Within DFT (PBEsol), a (10-11)-oriented surface of diyttrium carbide electride in R-3m, #166 (12.2 Å slab) is found to have an electron work function of 2.7 eV. Measurements on Y2C (R-3m) find a work function of 2.9 eV (polycrystal, photoelectron spectroscopy).
Within r2SCAN meta-GGA, monoclinic Ba3Sr3ZrO8 in C2/m, #12 is found to have a bulk elastic modulus of 85 GPa.
Within HSE06+D3, a freestanding sheet of rhombohedral CaI2 (calcium iodide) in R-3m, #166 (2L) is found to have an E_vac − E_CBM of 2.5 eV.
Within DFT-LDA, a (100)-oriented surface of orthorhombic NbNi2 in Cmcm, #63 (7.8 Å slab) is found to have an electron work function of 4.9 eV.
Within r2SCAN+rVV10, rhombohedral CaNi4O8 in R-3m, #166 is found to have a largest atomic spin magnetic moment of 1.691 μB.
SrTcO3 in Imma was studied in HSE06 hybrid DFT, where its density of states within about 0.4 eV of the Fermi energy equals 0.527 states/eV per atom.
A (001)-oriented film of Ba3Pd3Cu (slab thickness of about 15 Å, indexed in the ordered cell, Pd atoms nearest the surface replaced with Pt) was studied in DFT-LDA, where its electron work function equals 2.7 eV.
Within HSEsol, orthorhombic Ca6CuPd2Au3 in Cmmm, #65 is found to have a computed electronic band gap of 0.0 eV.
Within r2SCAN meta-GGA, As_P in WZ indium phosphide (1 out of 18) is found to have a cell parameter a of 4.177 angstrom, a c-axis length of 6.859 angstrom, an average distance from the impurity site to the 4 nearest atoms of 2.620 angstrom and a volumetric strain based on volume per atom of 0.558 %.
Within DFT (PBEsol), a (010)-oriented film of Nb3MoRu2 (~13 Å thick ({110} of the parent cubic lattice), outermost Ru replaced by Rh) is found to have an electron work function of 4.5 eV.
Within BEEF-vdW, Pb_Bi (6-fold site) in orthorhombic BiSbTe3 in Pmn21, #31 (1 out of 8) is found to have a computed widest band gap in the vicinity of the Fermi level of 0.466 eV and a computed occupied-unoccupied gap of 0.000 eV.
Within HSE06 hybrid DFT, Se substituting for Cl in In4ClI3 in Cmmm (1 in 4) is found to have a computed widest band gap in the vicinity of the Fermi level of 1.289 eV and a computed occupied-unoccupied gap of 0.000 eV.
Within r2SCAN meta-GGA, neutral V_Zn (site 2 of 4) in trigonal Mg3Zn8Sn in P3m1, #156 (cell size N_atoms = 36) is found to have a mean outward relaxation of the nearest neighbours around the defect of -0.031 angstrom and a maximum atomic displacement in the host lattice of 0.109 angstrom.
tetragonal BeTl2GeTe4 in I-42m, #121 was studied in HSE06 hybrid DFT, where its computed electronic band gap equals 0.9 eV.
Within HSE06 hybrid DFT, a (110)-oriented surface of orthorhombic Ta2CN in Cmc21, #36 (8.2 Å slab) is found to have a density of states within about 0.2 eV of the Fermi energy of 0.193 states/eV per atom.
In_Mg (site 4 of 4) in monoclinic ordered MgSe0.5Te0.5 in Cm, #8 (1 out of 16) was studied in HSE06 hybrid DFT, where its cell parameter a equals 14.61 angstrom, its b lattice parameter equals 4.436 angstrom, its c-axis length equals 7.599 angstrom, its average distance from the impurity site to the 4 nearest atoms equals 2.857 angstrom and its volumetric strain based on volume per atom equals 1.597 %.
Within SCAN+rVV10, orthorhombic Co3B (tricobalt boride) in Pnma, #62 is found to have a density of states within about 0.4 eV of the Fermi energy of 0.773 states/eV per atom, a degree of spin polarisation around E_F of -61.65 % and a largest atomic spin magnetic moment of 1.478 μB. In experiments on it, the ordered moment is 1.116 μB (for Co, saturation magnetization).
A neutral S vacancy (site 2 of 4) in Mg3Zn3S4Se2 in Cm (36-atom cell) was studied in HSE06 hybrid DFT, where its computed widest band gap in the vicinity of the Fermi level equals 2.118 eV and its computed occupied-unoccupied gap equals 2.118 eV.
Within rVV10, orthorhombic HfSe5 in Cmcm, #63 is found to have a ΔE_f of -0.6 eV/atom.
Within DFT (PBEsol), a neutral Sb vacancy (site 3 of 3) in In5AlSb6 in P-4m2 (24-atom cell, from the pure elements) is found to have a formation enthalpy of 2.3 eV.
tetragonal LaPdAuGe2 in P4/nmm, #129 was studied in r2SCAN+SOC, where its computed electronic band gap equals 0.0 eV.
orthorhombic Pd2Mn2PtNi2 in Amm2, #38 was studied in DFT (PBEsol) (remark: not the ground state), where its magnetic moment per atom equals 1.4 μB/atom.
Within DFT (PBEsol), cubic GaPt3Ag12 in Im-3m, #229 is found to have a volume of 16 Å^3/atom.
Within PBEsol+SOC, neutral V_Ca in trigonal BaCa2P2 in P-3m1, #164 (cell size N_atoms = 45) is found to have a total spin moment m_s of the cell of 1.987 μB, a largest atomic spin magnetic moment of 0.170 μB and a highest atom-resolved orbital moment m_L in absolute value of 0.004 μB.
Within r2SCAN meta-GGA, neutral V_K in tetragonal RbKCaH4 in I4mm, #107 (cell size N_atoms = 35) is found to have a computed widest band gap in the vicinity of the Fermi level of 3.887 eV and a computed occupied-unoccupied gap of 0.000 eV.
Ti2VC in P63/mmc was studied in DFT (PBEsol), where its ΔE_f equals -0.3 eV/atom.
Within MS1, neutral Al_Y (17-fold site) in orthorhombic Y3Ru2Al9 in Immm, #71 (pure-element reservoirs, 28-atom supercell) (remark: doubtful: it includes the strain energy of another functional's geometry) is found to have a formation enthalpy of 2.2 eV.
Within PET-OMat-S (machine-learned potential), monoclinic HfScAl3 in C2, #5 is found to have a bulk elastic modulus of 93 GPa.
Within DFT (PBEsol), C40 NbSi2 in P6222 is found to have a density of states within about 0.2 eV of the Fermi energy of 0.394 states/eV per atom.
The (110) surface of PtPdCu2 in Fm-3m (10.5 Å film) was studied in DFT-LDA (remark: doubtful: it includes the strain energy of another functional's geometry), where its surface energy equals 2.0 J m⁻².
Neutral V_Hf (13-fold site) in hexagonal Hf6PdIn2 in P-62m, #189 (pure-element reservoirs, 27-atom supercell) was studied in DFT (PBEsol), where its formation enthalpy equals 2.2 eV.
A (001)-oriented surface of orthorhombic ScTi3 in Pmmn, #59 (15.7 Å slab) was studied in DFT (PBEsol), where its electron work function equals 3.5 eV.